Q: What does DFT-PBEsol give for the (100) facet of LiAlBr₄ (lithium tetrabromoaluminate) (space group Cmmm) (d_slab = 12.6 Å)?
A: The nearest-neighbor distance averaged over all atoms is 2.459 Å, the film thickness (nucleus to nucleus) is 11.69 Å and the closest atom–atom distance is 2.358 Å.

Task: estimate the optB86b-vdW result for a neutral lead-site vacancy (site 2 of 5) in SnPb₅S₄Se₂ (space group P1) (supercell size: 36 atoms).
Answer: calculated widest band gap in the vicinity of the Fermi level 0.231 eV and calculated energy of the lowest unoccupied state relative to the highest occupied state 0.000 eV

Q: What does DFT-PBE give for a (110)-oriented CuZnNi₂ surface (space group Fm3̄m) (d_slab = 8.0 Å) (remark: doubtful: it includes the strain energy of another functional's geometry)?
A: The E_surf is 1.57 J m-2.

Task: estimate the DFT (r2SCAN) result for a neutral oxygen-site vacancy (next to 1 Ti) in Pb₂ZrTiO₆ (PZT 50/50) (space group I4mm) (vs. pure elements, 30 atoms/cell) (remark: doubtful: it includes the strain energy of another functional's geometry).
Answer: formation energy E_f 5.55 eV

In experiments on InSe (layered, R3m), the electron affinity is 4.45 eV (few layers).
Task: estimate the LAK result for a 2D sheet of monoclinic indium monoselenide (1 ML).
Answer: CBM depth below vacuum 3.54 eV

Task: estimate the PET-OMat-S (machine-learned potential) result for a (001)-oriented rutile-type ruthenium dioxide surface (d_slab = 4.6 Å).
Answer: E_surf 2.01 J m-2

In the lab, PbS (Fm-3m) shows an ionisation energy of 5 eV (photoemission threshold).
Q: What does revTPSS give for a (001)-oriented rock salt lead sulfide surface (d_slab = 6.0 Å)?
A: The ionization potential is 4.51 eV.

Q: What does HSE06@PBE give for a sheet of CdCl2 (space group R-3m) (3 layers)?
A: The ionization potential is 8.94 eV.